First-principles data

Q: What does r2SCAN+rVV10 give for ZnCd2O3 in Cmc21?
A: The cell volume per atom is 14.4 Å3/atom.

Task: estimate the HSE06 result for ordered Sn₀.₂Ge₀.₈Se₀.₈Te₀.₂ in R3m (+1.5% (0001) biaxial strain).
Answer: cell volume per atom 25.3 Å3/atom

Q: What does LDA give for ordered PbCdS₁.₅Te₀.₅ in Pm (+1.5% strain applied along the [010] axis)?
A: The cell volume per atom is 28.3 Å3/atom.

Task: estimate the PET-OMat-S (machine-learned potential) result for Ba₂Ag₅LaSe₅S in Cm (+1% (010) biaxial strain).
Answer: cell volume per atom 27.0 Å3/atom

Q: What does PET-MAD-S 1.6 (machine-learned potential) give for ordered GaSb₀.₅P₀.₅ in P4̄m2?
A: The cell volume per atom is 24.3 Å3/atom.

Q: What does HSE06 give for hexagonal MnCoGe in P6₃/mmc?
A: The cell volume per atom is 13.3 Å3/atom.

Q: What does PBEsol give for wurtzite ZnO in P63mc?
A: The cell volume per atom is 11.8 Å3/atom.
As measured, ZnO (P63mc) has a volume of 11.90 Å³/atom (293 K, diffraction).

Task: estimate the BEEF-vdW result for Rb2CdZnAs2 in P-6m2.
Answer: cell volume per atom 32.9 Å3/atom

Task: estimate the PBEsol result for KRbSiF₂Cl₄ in Cm.
Answer: cell volume per atom 23.7 Å3/atom

Task: estimate the HSE06 result for ordered Cd₀.₆₂₅Hg₀.₃₇₅S in P3m1 (-2% (0001) biaxial strain).
Answer: cell volume per atom 25.1 Å3/atom

Task: estimate the HSE06 result for IrRhZnAl in F4̄3m (-2.4% (110) biaxial strain).
Answer: cell volume per atom 12.9 Å3/atom

Q: What does r2SCAN give for ordered Ba₀.₅Sr₀.₅CaOTe in P3m1 (+3.6% (0001) biaxial strain)?
A: The cell volume per atom is 30.6 Å3/atom.